Simulation summary

crystal; symmetry; system; observed; method; remark; volume [Å³/atom]
nickel germanide (NiGe); #198; -; NiGe (Pnma): volume = 13.40 Å³/atom (diffraction); DFT-LDA; -; 12
ordered Sn0.125Ge0.25Si0.625; #111; -; -; LAK; -; 23
Zr2N; Pnnm; -; -; HISS; -; 16
Sn2SiGe5; Cm; +3% biaxial strain in the (001) plane; -; GGA-PBEsol; -; 26
Fe2MnS4; #12; -; -; GGA-PBEsol; doubtful; 13
AlGePt; #216; -; -; GGA-PBEsol; -; 17
silver aluminum sulfide (AgAlS2); #156; (0001) in-plane biaxial strain of -3%; unstrained AgAlS2 (P3m1): volume = 18.14 Å³/atom (diffraction); r²SCAN; -; 18
O6Ra2TaTl; #225; -; -; GGA-PBEsol; -; 15
Cd3InPt4; #139; -; -; HSE12; -; 17
HgZn3S4; Cm; -; -; MACE-MPA-0 (machine-learned potential); -; 22
AgCuSe4SiZn; #82; (100) in-plane biaxial strain of -1%; -; HSE; -; 23
Ge2N2O; #36; -; volume = 13.68 Å³/atom (diffraction); HSE; -; 14
ordered InP0.2As0.2Sb0.6; #44; at a pressure of 1 GPa; -; HISS+SOC; -; 30
Br2Cl4K2Mn; #139; (001) in-plane biaxial strain of -1.2%; -; HSE; -; 28
In2O11Si4; #2; -; -; MACE-MPA-0+D3(BJ) (machine-learned potential); -; 15
CdO3Sr2; #139; at a pressure of 4 GPa; -; GGA-PBEsol; -; 15
ordered CuAlSe0.5S1.5; #5; -1% [010] uniaxial strain; -; GGA-PBEsol; -; 19
CGaNbZr; #186; -; -; MACE-MPA-0 (machine-learned potential); -; 16
Au9LiPt2; #164; -; -; MACE-MPA-0 (machine-learned potential); -; 17
AlB2N3; #115; -; -; HSE; -; 7
AlLiMoOs; #216; (001) in-plane biaxial strain of -1.2%; -; MS0; -; 13
BIn2NP2; #8; -; -; r²SCAN; -; 17
VIrO4; Cmmm; -; -; GGA-PBEsol; -; 10
Al2Se5Zn2; #164; -; -; r2SCAN+D3(BJ); -; 22
HfZrS3Te; Cm; -; -; HSE06+D3(BJ); -; 24
SrMg2InSn; I4mm; -; -; DFT-LDA; -; 26
Al2CuNi; #160; -; -; r²SCAN; -; 13
AgGa2Hf; #123; -; -; r²SCAN; -; 17
FeNb2PtSn2; #122; -; -; HSE; -; 19
AlB2-type vanadium diboride; #191; -; volume = 7.93 Å³/atom (295 K, diffraction); TPSS; -; 8
stannite Ag2GeS4Zn; -; -; -; optPBE-vdW; -; 22
ordered ZnSe0.25Te0.75; #25; -; -; r2SCAN+D4; -; 27